Computed values

N4TiVZr2 [P3m1, No. 156] by DFT-PBEsol -> C33 574.5 GPa, C44 89.62 GPa, Poisson's ratio (Voigt–Reuss–Hill average) 0.291, polycrystalline longitudinal sound velocity 8.218 km s⁻¹, speed of sound (shear waves, polycrystal) 4.458 km s⁻¹, Θ_D (elastic) 680.4 K
Zr2RuGe [P21/m], on the lattice of Zr2CoGe by SevenNet-0 (machine-learned potential) (remark: without LO-TO splitting) -> top zone-centre optical mode 249 cm⁻¹
LaO4Ta [Cmc2_1, No. 36], -3.6% biaxial strain parallel to (010), zero out-of-plane strain by r²SCAN+D3(BJ)-ATM -> calculated electronic band gap 3.92 eV
wurtzite CdS [P6_3mc, No. 186], -1% uniaxial strain parallel to [0001] by DFT-PBEsol -> calculated electronic band gap 1.12 eV; vs measured: unstrained CdS (P63mc): band gap 2.4 eV (bulk)
BaCaO2 [P4/mmm, No. 123] by r²SCAN+SOC -> cell volume per atom 18.1 Å³/atom
CaC2-type BaO2 by CHGNet 0.3.0 (machine-learned potential) -> cell volume per atom 17.4 Å³/atom; vs measured: volume 16.52 Å³/atom (diffraction)
BiClS2Sr [C2/m, No. 12] by WC -> calculated direct band gap 1.914 eV
Au2BrI [P4_2cm, No. 101] by rVV10 -> lowest ω_opt(Γ) (< 0 if imaginary) 20.77 cm⁻¹
MnPtTe4 [P2/m, No. 10] by DFT-HSE06 (remark: not the ground state) -> net magnetization 0.57 μB per atom
CdCu2O4Si [C2/m, No. 12] by SevenNet-l3i5 (machine-learned potential) -> G_VRH 46.23 GPa, Hill-averaged Young's modulus 125.0 GPa, Poisson's ratio (Voigt–Reuss–Hill average) 0.351, polycrystalline longitudinal sound velocity 5.959 km s⁻¹, speed of sound (shear waves, polycrystal) 2.852 km s⁻¹, Θ_D (elastic) 415.8 K
MoNiRu [P-6m2, No. 187] by DFT-PBEsol -> Θ_D (elastic) 368.1 K
NbTiPtSe6 [P3m1] by DFT (LDA) (remark: doubtful: it includes the strain energy of another functional's geometry) -> formation energy -0.77 eV/atom
MoNbZr [I4mm, No. 107] by MACE-MPA-0 (machine-learned potential) -> bulk modulus K 150 GPa
HgSeSn [Cmme, No. 67] by DFT-PBEsol -> density of states within about 0.2 eV of the Fermi energy 0.134 states/eV per atom
AgCsI2 [P4/nmm, No. 129], in the CsAgBr2 lattice by DFT-r2SCAN -> static relative permittivity 6.9
CuRh2Si [Fm-3m, No. 225] by DFT-r2SCAN -> cell volume per atom 12.4 Å³/atom
GaPtV [F-43m, No. 216] by vdW-DF3-opt1 (remark: doubtful: the gap is so narrow that the bands may be inverted) -> directionally averaged hole effective mass (harmonic mean) 0.327 m_e
BaYCa2Pt [P4/mmm] by DFT-PBEsol -> bulk modulus K 35 GPa
Br2Cl2Cs2InK [P2/m, No. 10] by DFT (LDA) (remark: doubtful: the cell and its end members may not have kept one structure) -> Cs2KInBr4–Cs2KInCl4 mixing energy (P2/m endmembers as reference) 11.53 meV/atom
CdSTe2Zn2 [I-4m2, No. 119] by DFT-r2SCAN (remark: without LO-TO splitting) -> top zone-centre optical mode 256 cm⁻¹
AsPdSr [P6_3/mmc, No. 194], in the SrPdP lattice by DFT-r2SCAN (remark: without LO-TO splitting) -> top zone-centre optical mode 277 cm⁻¹
RuCu2Al2 [Cm] by DFT (LDA) -> density of states within about 0.2 eV of the Fermi energy 0.325 states/eV per atom
CuMg2Sn [P4/mmm, No. 123] by DFT-r2SCAN -> ρ_calc 4.973 g/cm3, mean nearest-neighbour (NN) spacing 2.839 angstrom, unit cell dimension a 3.227 angstrom, cell length c 7.403 angstrom, Cu-site bond length averaged over the 8 nearest neighbours 2.728 angstrom
Na2Mg2PBi [P4mm] by DFT-HSE06 -> calculated electronic band gap 1.00 eV
Cd3Mg2O6Zn [C2, No. 5] by DFT-PBEsol -> G_VRH 21.45 GPa, Hill-averaged Young's modulus 59.64 GPa, ω_max(Γ) of the simulation cell 625.3 cm⁻¹, Mg5ZnO6–Cd5ZnO6 mixing energy (P-4m2 endmembers as reference) 2.025 meV/atom, Poisson's ratio (Voigt–Reuss–Hill average) 0.390, polycrystalline longitudinal sound velocity 5.161 km s⁻¹
CdCoPt4 [P4/mmm, No. 123] by DFT-r2SCAN -> cell volume per atom 15.1 Å³/atom
Ga2Na2O2SSe [Pm, No. 6], ε_biax = -1% in the (001) plane by GW (G₀W₀@PBE) -> calculated direct band gap 4.080 eV
Zn7Rh [Fm-3m] by DFT-r2SCAN -> calculated electronic band gap 0.00 eV
AsO3Y [R3m, No. 160] by SCAN -> electron effective mass m* 0.89 m_e
CrNiP [P-62m, No. 189] by rMS-RPBEl -> formation energy -0.52 eV/atom
MgO2Zn [P4/nmm, No. 129], at 3 GPa by PBEsol+U -> cell volume per atom 9.4 Å³/atom
Al3Co3Li3Nb2V [Imm2, No. 44] by PET-OMat-S+D3(BJ) (machine-learned potential) -> cell volume per atom 12.3 Å³/atom